Computed values

Co3Hf2Ni4 (space group C2/m, no. 12)
functional: OFR2
net magnetic moment μ: 0.39 μB per atom

IrIn2BiO8 (space group Cmmm)
functional: TPSS
net magnetic moment μ: 0.00 μB per atom

CoFeNiPt (space group P2/m, no. 10), +2% biaxial strain in the (100) plane
functional: PBEsol
net magnetic moment μ: 1.37 μB per atom
expt.: unstrained Fe0.25Co0.25Ni0.25Pt0.25 (alloy, Fm-3m): saturation moment per atom 1.456 μB (50 K, isothermal magnetization curve)

Al2FeRh3 (space group P4/mmm, no. 123)
functional: PBEsol
net magnetic moment μ: 0.68 μB per atom

Mn2Zn2N (space group P4/mmm)
functional: PBEsol+SOC
remark: doubtful
net magnetic moment μ: 0.85 μB per atom

Y2MnCo3 (space group R-3m)
functional: LDA
net magnetic moment μ: 0.38 μB per atom

Cr2Fe3Sn3 (space group Pmmm)
functional: PBEsol
net magnetic moment μ: 1.27 μB per atom

Cl5K2Ni (space group I4mm, no. 107), on the lattice of Rb2NiCl5
functional: HISS
net magnetic moment μ: 0.12 μB per atom

Mn5Sn6 (space group Immm, no. 71), on the lattice of Mn5Ga6
functional: r2SCAN
net magnetic moment μ: 1.04 μB per atom

Co5Ni3 (space group Cmmm)
functional: LDA
net magnetic moment μ: 1.23 μB per atom

As4BaCaMn4 (space group Pm, no. 6), +1% biaxial strain in the (001) plane
functional: HSE06
remark: doubtful: the result may have an error that comes from the set-up or the analysis
net magnetic moment μ: 0.00 μB per atom

Al3CoCu8Ti4 (space group P4/mmm, no. 123), at 8 GPa
functional: optB86b-vdW
net magnetic moment μ: 0.21 μB per atom

S5SnTeV2 (space group P3m1, no. 156), on the lattice of SnMo2S5Te
functional: rMS-RPBEl
net magnetic moment μ: 0.22 μB per atom

ClI3Mo (space group P63mc, no. 186)
functional: B1WC
net magnetic moment μ: 0.40 μB per atom

CoCuP (space group F-43m, no. 216), on the lattice of CoCuAs
functional: HSE06
net magnetic moment μ: 0.63 μB per atom

MnPtS2 (space group R-3m, no. 166), spins alternating (0001) planes
functional: mBEEF
net magnetic moment μ: 0.00 μB per atom

CdCrIO6 (space group P-31c, no. 163), spins alternating (0001) planes
functional: r2SCAN
net magnetic moment μ: 0.00 μB per atom

L12 Co3Pt, -2.4% biaxial strain in the (110) plane
functional: PBEsol
net magnetic moment μ: 1.34 μB per atom

Ba4O12Ru3Ti (space group R-3m, no. 166), at 7.5 GPa
functional: PBEsol
net magnetic moment μ: 0.12 μB per atom

monoclinic Co2Na2O6Te
functional: r²SCAN+SOC
net magnetic moment μ: 0.55 μB per atom

B4Mn3 (space group Immm, no. 71), at 4 GPa
functional: PBEsol
net magnetic moment μ: 0.63 μB per atom

CoFeGa2Ir2Mn2 (space group P-4m2, no. 115)
functional: PBEsol
net magnetic moment μ: 0.89 μB per atom

MnO2 (manganese dioxide) (space group Pnnm, no. 58)
functional: PBEsol
net magnetic moment μ: 0.00 μB per atom

ScTiFe2C (space group P4/mmm), on the lattice of ScMnFe2C
functional: r2SCAN
net magnetic moment μ: 0.82 μB per atom

CaO6RuSr2 (space group I4/m, no. 87), -2.4% biaxial strain in the (001) plane, other dimensions held
functional: HSE12s
net magnetic moment μ: 0.20 μB per atom

Pd6TiY2 (space group P6/mmm, no. 191), on the lattice of Y2TiCu6
functional: HSE06
net magnetic moment μ: 0.09 μB per atom

Au4Mn2Pd3 (space group C2/m, no. 12), on the lattice of Mn2Au4Cu3
functional: r2SCAN
net magnetic moment μ: 0.99 μB per atom

F6GaRu (space group R-3, no. 148)
functional: WC
net magnetic moment μ: 0.12 μB per atom

Co4FeNi12Pt (space group P-1, no. 2)
functional: r2SCAN
net magnetic moment μ: 1.08 μB per atom

MnSn2Te4 (space group C2/m, no. 12), spins 120° spiral
functional: HSE06
net magnetic moment μ: 0.00 μB per atom

ZnMn2CrO6 (space group R3), +1.5% biaxial strain in the (0001) plane
functional: r2SCAN
net magnetic moment μ: 0.40 μB per atom

Mo2S4V (space group C2/m, no. 12), +2.4% uniaxial strain along [001], other dimensions held
functional: r2SCAN
net magnetic moment μ: 0.37 μB per atom